Simulation summary

compound	space group	system	functional	result	experiment
orthorhombic Ge2N2O	Cmc21	-	DFT (PBE)	a-axis lattice constant 9.436 Å; length of lattice vector b 5.843 Å; lattice parameter c 5.182 Å; density 4.400 g/cc; average nearest-neighbour interatomic distance 1.806 Å; shortest Ge nearest-neighbor distance 1.782 Å	a = 9.312, b = 5.755, c = 5.105 Å (time-of-flight neutron diffraction, on the paper's own axes)
rhombohedral ReMn2AlO6	R3	-	PBE+U	a-axis lattice constant 5.222 Å; lattice parameter c 13.54 Å	-
Sc3TlB	Pm-3m	at 6 GPa	r2SCAN meta-GGA	a-axis lattice constant 4.581 Å; density 6.048 g/cc; average nearest-neighbour interatomic distance 2.480 Å; average distance from the Tl site to its 12 nearest neighbors 3.239 Å	Sc3TlB (antiperovskite, Pm-3m) at ambient pressure: a = 4.52 Å
triclinic KMnPO4	P-1	-	PBE+U	a-axis lattice constant 5.572 Å; length of lattice vector b 8.766 Å; lattice parameter c 9.110 Å	a = 5.481, b = 8.627, c = 8.886 Å (single crystal, 295 K, single-crystal X-ray diffraction, on the paper's own axes)
orthorhombic YBa2Cu3O7	Pmmm	+1% biaxial strain in the (001) plane	r2SCAN meta-GGA	a-axis lattice constant 3.849 Å; length of lattice vector b 3.912 Å; lattice parameter c 11.54 Å; density 6.365 g/cc; average nearest-neighbour interatomic distance 2.086 Å; minimum distance from O to its nearest neighbors 1.848 Å	YBa2Cu3O7 (Pmmm): a = 3.819, b = 3.883, c = 11.669 Å (295 K, on the paper's own axes); unstrained YBa2Cu3O7 (Pmmm): density 6.4 g/cm³ (single crystal)
trigonal TaReSe3Te	P3m1	at 1.5 GPa	PBE+D3(BJ)	a-axis lattice constant 3.419 Å; lattice parameter c 12.39 Å; density 9.685 g/cc; average nearest-neighbour interatomic distance 2.581 Å; minimum distance from Re to its nearest neighbors 2.524 Å; longest Re–neighbour distance in the first coordination sphere 2.526 Å	-
orthorhombic HfVB2	Pmn21	-	DFT (PBEsol)	a-axis lattice constant 3.070 Å; length of lattice vector b 6.078 Å; lattice parameter c 4.620 Å; density 9.672 g/cc; average nearest-neighbour interatomic distance 2.070 Å; minimum distance from V to its nearest neighbors 2.241 Å	-
antiperovskite MgCNi3	-	at 9 GPa	DFT (PBE)	a-axis lattice constant 3.761 Å; density 6.632 g/cc; average nearest-neighbour interatomic distance 2.036 Å; minimum distance from Ni to its nearest neighbors 1.880 Å; longest Ni–neighbour distance in the first coordination sphere 1.880 Å; ΔV/V_0 -4.565 %	MgCNi3 (cubic antiperovskite, Pm-3m) at ambient pressure: a = 3.806 Å (powder)